DFT results

| compound | space group | system | method | remark | result | measured |
|---|---|---|---|---|---|---|
| MnPdSb | I$\bar{4}$m2 | - | PBEsol | not the ground state | cell volume per atom 19 Å3/atom | MnPdSb (F-43m): volume 20.16 Å³/atom (diffraction) |
| IrOsSe$_{4}$ | P2/m | external pressure of 1 GPa | optB88-vdW | - | electronic density of states near the Fermi level (within about 0.2 eV) 0.985 states/eV per atom | - |
| TaTiSi$_{2}$ | P4/mmm | - | PET-OMat-S (machine-learned potential) | - | stiffness matrix element C44 11.97 GPa; VRH Poisson's ratio 0.362; v$_{L}$ (polycrystal) 5.166 km s⁻¹; polycrystalline transverse sound velocity 2.404 km s⁻¹; elastic-constant Debye temperature T$_{D}$ 314.5 K | - |
| Sn$_{7}$Si | Cm | - | LAK | doubtful: it includes the strain energy of another functional's geometry | formation energy 0.1 eV per atom | - |
| molybdenum ditelluride | - | 2D form | PBE | - | VBM depth below vacuum 4.8 eV | - |
| Tl$_{2}$NCl | Pmn2$_{1}$ | - | rev-vdW-DF2 | - | formation energy 0.0 eV per atom | - |
| CrGe$_{2}$S$_{3}$ | Immm | +2.4% uniaxial strain parallel to [001] | LDA | - | electronic density of states near the Fermi level (within about 0.2 eV) 0.264 states/eV per atom; spin polarization around the Fermi energy 98.22 %; highest spin magnetic moment among all atomic sites 3.904 Bohr magnetons | - |
| Li$_{3}$K$_{3}$PAs | R3m | - | PET-MAD-S 1.6 (machine-learned potential) | - | stiffness matrix element C44 10.00 GPa; VRH Poisson's ratio 0.353; v$_{L}$ (polycrystal) 3.819 km s⁻¹; polycrystalline transverse sound velocity 1.819 km s⁻¹; elastic-constant Debye temperature T$_{D}$ 202.1 K | - |
| Zn$_{2}$CdMgTe$_{4}$ | Pm | - | RPBE+D3 | - | directionally averaged hole effective mass (harmonic mean) 0.285 m_0 | - |
| Zr$_{2}$S$_{3}$Se | P$\bar{3}$m1 | - | GFN1-xTB (tight binding) | doubtful: it relaxed to a cell whose proportions differ from the given one's by over 8% | polycrystalline shear modulus in the Voigt-Reuss-Hill approximation 12.49 GPa; aggregate Young's modulus Y (VRH) 34.68 GPa; stiffness matrix element C11 110.2 GPa; stiffness matrix element C12 51.57 GPa; stiffness matrix element C13 23.48 GPa | - |
| B2 RhAl | Pm-3m | - | LAK | - | electronic density of states near the Fermi level (within about 0.2 eV) 0.240 states/eV per atom; average electron speed at the Fermi level 5.988 10⁵ m/s | - |
| beta-tin nitride | P6$_{3}$/m | initial symmetry P63/m | LAK | - | computed smallest direct gap 0.851 eV | Sn3N4 (γ, spinel, Fd-3m): band gap 1.6 eV (direct, approximate) |